1. tetragonal AlGaP₂ (I4̄2d): HSE06 hybrid DFT (remark: doubtful: it includes the strain energy of another functional's geometry) ΔE relative to R3m 1.22 meV per atom
2. monoclinic IrPSb (P2₁/c), biaxial ε∥ = +1.5%, (001) plane: HSE06 hybrid DFT computed electronic band gap 1.40 eV
3. rhombohedral Fe₂YZn (R3m): HISS (remark: doubtful: it relaxed to a cell whose proportions differ from the given one's by over 8%) average volume per atom 18.9 A^3/atom
4. cubic F₆GaY (Fm3̄m), biaxial ε∥ = +1%, (001) plane: r2SCAN meta-GGA D_calc 3.333 g/cc, average nearest-neighbour interatomic distance 1.928 Å, distance from yttrium to the closest atom in its first coordination shell 2.167 Å, maximum first-shell Y–neighbour separation r_max 2.193 Å, strain component in the direction normal to (001) -0.191 %
5. GaInO₃ II: DFT (PBEsol) average volume per atom 11.6 A^3/atom; vs experiment: volume 11.42 Å³/atom (diffraction)
6. YRu2GeSi (I4mm): rMS-RPBEl average volume per atom 17.1 A^3/atom
7. tetragonal Cs₃RbS₂ (P4̄m2): HSE06 hybrid DFT computed electronic band gap 2.74 eV
8. AgAuCuZn (Pmmm): r2SCAN meta-GGA enthalpy of formation -0.08 eV/atom
9. tetragonal MgNOSc (P4/mmm), -1.2% uniaxial strain parallel to [001]: WC average volume per atom 10.5 A^3/atom
10. CdHg6Se5Te2 (R3m): DFT (PBEsol) modulus of rigidity (Hill average) 14.09 GPa, Hill Young's modulus EH 38.49 GPa, elastic modulus C11 71.68 GPa, elastic modulus C12 38.37 GPa, elastic modulus C13 33.58 GPa, elastic modulus C33 77.04 GPa
11. trigonal Be₃HgS₃Se (P3m1): r2SCAN+SOC direction-averaged hole mass mh (harmonic mean) 0.744 m0
12. Ni3Sn-type Al₃La: mBEEF (remark: doubtful) D(E) averaged from about 0.2 eV below to about 0.2 eV above EF 0.292 states/eV per atom
13. SrAl2O4 (P21/m): DFT (PBEsol) modulus of rigidity (Hill average) 84.01 GPa, Hill Young's modulus EH 212.7 GPa, Poisson's ratio (Hill) 0.266, polycrystalline longitudinal sound velocity 7.734 km s⁻¹, aggregate shear-wave velocity VS 4.366 km s⁻¹
14. tetragonal Hg₄S₃Te (P4̄m2): PET-OMat-S (machine-learned potential) average volume per atom 29.3 A^3/atom
15. TiRh2Ge2 (I4/mmm), +3% biaxial strain in the (001) plane: r2SCAN meta-GGA strain component in the direction normal to (001) -2.545 %
16. cubic CuHfSn (F4̄3m): r2SCAN meta-GGA average volume per atom 19.5 A^3/atom
17. hexagonal AsCHfTi (P6₃mc): HSE06 hybrid DFT frequency of the lowest Γ-point optical mode (negative values denote imaginary frequencies) 89.66 cm⁻¹
18. monoclinic Rh₂Ru₄TaW (C2/m): PET-MAD-S 1.6 (machine-learned potential) enthalpy of formation -0.22 eV/atom
19. Cd5S2Se3 (R3m), -1% biaxial strain in the (0001) plane: PET-OMat-S (machine-learned potential) energy difference ΔE with respect to the unstrained lattice 1.439 meV per atom, average in-plane stress (σxx + σyy)/2 (tensile > 0) -0.839 GPa
20. tetragonal Al₂AsSb (P4̄m2): DFT (PBEsol) elastic modulus C13 46.14 GPa, elastic modulus C33 92.06 GPa, elastic modulus C44 42.82 GPa, Poisson's ratio (Hill) 0.270, theoretical Vickers hardness (Hv, empirical model) 5.063 GPa, polycrystalline longitudinal sound velocity 5.142 km s⁻¹
21. β-N₄Si₃, shear strain of +2.25% between the [0001] and [11̄00] directions: DD-RSH-CAM computed electronic band gap 6.99 eV; vs experiment: unstrained N4Si3 (Fd-3m): band gap 4.85 eV (powder, soft X-ray emission and absorption)
22. orthorhombic C₂HfN₂Ti₃ (Pmmm): PET-MAD-S 1.6 (machine-learned potential) modulus of rigidity (Hill average) 170.5 GPa, Hill Young's modulus EH 418.4 GPa, Poisson's ratio (Hill) 0.227, polycrystalline longitudinal sound velocity 8.074 km s⁻¹, aggregate shear-wave velocity VS 4.798 km s⁻¹, Debye temperature ΘD from the average sound velocity 722.7 K
23. trigonal AsIn₂Sb (P3m1): DFT (PBEsol) (remark: without LO-TO splitting) highest Γ-point phonon frequency 203 cm⁻¹
24. monoclinic B₆Ni₅Pt (Cm): r2SCAN+rVV10 average volume per atom 9.1 A^3/atom